CsCl-type CoBe | PBEsol | volume: 8.5 Å3/atom; vs lab value: volume 8.85 Å³/atom (diffraction)
Sn2Co3Mn3 in P-4m2 | PBE | average DOS within approximately ±0.2 eV of the Fermi level: 1.150 states/eV per atom | spin polarization near E_F: -49.63 % | maximum local spin moment: 2.834 Bohr magnetons
PdNiIn2 in P21/m | SevenNet-l3i5 (machine-learned potential) | softest optical mode frequency at q = 0 (negative if unstable): 64.57 cm⁻¹
WMoS3Se in P3m1, -1.6% biaxial strain in the (0001) plane | PBEsol0 | calculated energy gap: 1.94 eV
ordered Zr1.5Ti0.5N in Imma, Imm2 ordering | PBE | volumetric mass density: 6.364 g cm⁻³ | average distance from each atom to its closest neighbor: 2.190 Å | lattice parameter along the a axis: 6.477 Å | b-axis lattice constant: 7.652 Å | lattice parameter c: 7.361 Å
tetragonal scheelite VBiO4, initially I41/a | PBE | softest optical mode frequency at q = 0 (negative if unstable): 56.83 cm⁻¹
NbMo2S5Se, 2D sheet | SCAN (remark: doubtful: it includes the strain energy of another functional's geometry) | formation energy from the elements: -0.99 eV per atom
ordered Sn0.5Ge0.5Te, 2D sheet | PBE (remark: doubtful) | CBM depth below vacuum: 3.13 eV
KNaH4N2 in Pm | LDA (remark: without LO-TO splitting) | highest phonon wavenumber at q = 0 (without LO–TO splitting): 3345 cm⁻¹
LiCuVO4 in Imma, -4.5% biaxial strain in the (010) plane, other dimensions held | LDA (remark: doubtful: it relaxed to a cell whose proportions differ from the given one's by over 8%) | maximum local spin moment: 0.507 Bohr magnetons | E_strained − E_unstrained: 38.97 meV per atom | direction-averaged in-plane stress σ_ip (positive for tension): -19.04 GPa; vs lab value: unstrained LiCuVO4 (orthorhombically distorted inverse spinel, Imma): ordered moment 0.31 μB (single crystal, for Cu, elastic neutron diffraction)
WCaBa2O6 in I4/m, (110) biaxial strain, ε = -1.5% | LDA (remark: doubtful) | hole eff. mass (directional harmonic avg.): 2.488 mₑ
cubic CaF2 | PBEsol (remark: doubtful; without LO-TO splitting) | highest phonon wavenumber at q = 0 (without LO–TO splitting): 319 cm⁻¹; vs lab value: highest zone-centre phonon 320 cm⁻¹ (fluorite, Raman spectroscopy)
WSi3C4 in P3m1 | r2SCAN | volumetric mass density: 5.960 g cm⁻³ | average distance from each atom to its closest neighbor: 1.905 Å | lattice parameter along the a axis: 3.094 Å | lattice parameter c: 10.63 Å | ⟨d_NN⟩ (W site, 4-fold coordination): 2.048 Å
La4N2Se3 in Pnnm | r²SCAN+D3(BJ)-ATM (remark: without LO-TO splitting) | highest phonon wavenumber at q = 0 (without LO–TO splitting): 510 cm⁻¹
Zn2Be2S3Se in P3m1 | revPBE | CBM effective mass: 0.24 mₑ
Hg4S3Se in R-3m, at 1.5 GPa | PBE | volume: 21.9 Å3/atom